optB86b-vdW predicts that chalcopyrite magnesium silicon phosphide has an atomic volume of 20.9 Å³/atom. In experiments on it, the volume is 20.65 Å³/atom (diffraction).
vdW-DF2 gives alpha-cadmium arsenide (space group I4₁/acd, #142) an atomic volume of 30.2 Å³/atom. Measurements on Cd3As2 (I41/acd) find a volume of 25.36 Å³/atom (100 K, diffraction).
r2SCAN+rVV10 predicts that silver orthovanadate (Ag₃VO₄) (space group C2/c, #15) has an atomic volume of 14.1 Å³/atom. Experiment gives it a volume of 14.58 Å³/atom (100 K, diffraction).
LDA predicts that β-Bi₂Mo₂O₉ has an atomic volume of 14.0 Å³/atom. In experiments on it, the volume is 14.81 Å³/atom (diffraction).
PET-OMATPES (a learned potential that was trained on r2SCAN), at its own relaxed structure and not DFT's gives rock-salt rubidium fluoride (space group Fm3̄m, #225) an atomic volume of 22.4 Å³/atom. As measured, it has a volume of 22.43 Å³/atom (diffraction).
r²SCAN gives C15 YIr2 (space group Fd-3m) an atomic volume of 17.9 Å³/atom. When it is measured, the volume is 17.75 Å³/atom (diffraction).
revPBE+D3 gives defect chalcopyrite mercury thiogallate an atomic volume of 21.9 Å³/atom. In the lab, HgGa2S4 (I-4) shows a volume of 22.21 Å³/atom (diffraction).
AM05 predicts that Bi2I4O13 (space group P212121) has an atomic volume of 16.0 Å³/atom. Experimentally, Bi2I4O13 (P212121) has a volume of 15.62 Å³/atom (163 K, diffraction).
optB88-vdW gives GdAgGe (space group P-62m) an atomic volume of 21.3 Å³/atom. In the lab, it shows a volume of 20.92 Å³/atom (diffraction).
rev-vdW-DF2 gives YNiC2 (space group Amm2) an atomic volume of 12.1 Å³/atom.
HSE gives vysotskite (PdS) (space group P42/m) an atomic volume of 17.2 Å³/atom. In the lab, it shows a volume of 17.07 Å³/atom (diffraction).
MS2 predicts that K₃SmAs₂S₈ (space group C2/c, #15) has an atomic volume of 28.3 Å³/atom. In the lab, it shows a volume of 27.49 Å³/atom (220 K, diffraction).
r²SCAN predicts that millerite (NiS) (space group R3m) has an atomic volume of 13.9 Å³/atom. Experimentally, it has a volume of 13.96 Å³/atom (diffraction).
revTPSS gives NiNb2O6 (space group Pbcn) an atomic volume of 11.1 Å³/atom. In experiments on it, the volume is 11.09 Å³/atom (diffraction).
SCAN gives tetragonal thallium monoselenide (space group I4/mcm, #140) an atomic volume of 28.9 Å³/atom. In the lab, TlSe (I4/mcm) shows a volume of 28.02 Å³/atom (diffraction).
r2SCAN+rVV10 gives silver dimolybdate (Ag₂Mo₂O₇) (space group P1̄, #2) an atomic volume of 12.9 Å³/atom. In experiments on it, the volume is 13.36 Å³/atom (diffraction).
vdW-DF2 predicts that C1b MnPtSn has an atomic volume of 22.0 Å³/atom. Experimentally, MnPtSn (F-43m) has a volume of 20.47 Å³/atom (diffraction).
rVV10 predicts that YB6 (space group Pm-3m) has an atomic volume of 9.8 Å³/atom.
GGA-PBEsol predicts that KEuSiS₄ (space group P2₁, #4) has an atomic volume of 24.6 Å³/atom. In the lab, it shows a volume of 24.64 Å³/atom (170 K, diffraction).
r2SCAN-L gives B1 potassium fluoride an atomic volume of 18.7 Å³/atom. Experimentally, KF (Fm-3m) has a volume of 19.11 Å³/atom (diffraction).
r2SCAN+rVV10 gives Co2TiSi (space group Fm-3m) an atomic volume of 11.6 Å³/atom.
B3LYP gives Zn2MoO4(TeO3) (space group P21) an atomic volume of 15.2 Å³/atom. Experiment gives it a volume of 14.14 Å³/atom (293 K, diffraction).
optB86b-vdW predicts that titanium trisulfide (TiS₃) (space group P2₁/m, #11) has an atomic volume of 18.4 Å³/atom. In the lab, it shows a volume of 18.12 Å³/atom (293 K, diffraction).
rVV10 predicts that tetragonal pentamolybdenum trisilicide has an atomic volume of 14.7 Å³/atom. Experimentally, Mo5Si3 (I4/mcm) has a volume of 14.17 Å³/atom (diffraction).
r2SCAN+rVV10 gives K4Nb6O17 (space group Pna21) an atomic volume of 15.3 Å³/atom. Experiment gives it a volume of 15.55 Å³/atom (diffraction).
revTPSS gives orthorhombic calcium hydride an atomic volume of 11.7 Å³/atom. In the lab, CaH2 (Pnma) shows a volume of 11.98 Å³/atom (diffraction).
r2SCAN+D4 predicts that calcite CaCO3 (space group R-3c) has an atomic volume of 12.2 Å³/atom. Measurements on it find a volume of 12.26 Å³/atom (diffraction).
PBE+D3 gives rubidium tetrachloroaurate (RbAuCl₄) (space group C2/c, #15) an atomic volume of 29.1 Å³/atom. Measurements on it find a volume of 29.33 Å³/atom (diffraction).
LAK predicts that LiNO3 (space group R-3c) has an atomic volume of 9.4 Å³/atom.
r2SCANh gives orthorhombic beryllium silicon nitride (space group Pna2₁, #33) an atomic volume of 8.3 Å³/atom. Experiment gives BeSiN2 (Pna21) a volume of 8.36 Å³/atom (diffraction).
PBE+D3 gives orthorhombic silicon disulfide an atomic volume of 23.8 Å³/atom. In the lab, SiS2 (Ibam) shows a volume of 24.65 Å³/atom (diffraction).
SCAN gives half-Heusler MnIrSn an atomic volume of 18.9 Å³/atom. In the lab, MnIrSn (F-43m) shows a volume of 19.69 Å³/atom (diffraction).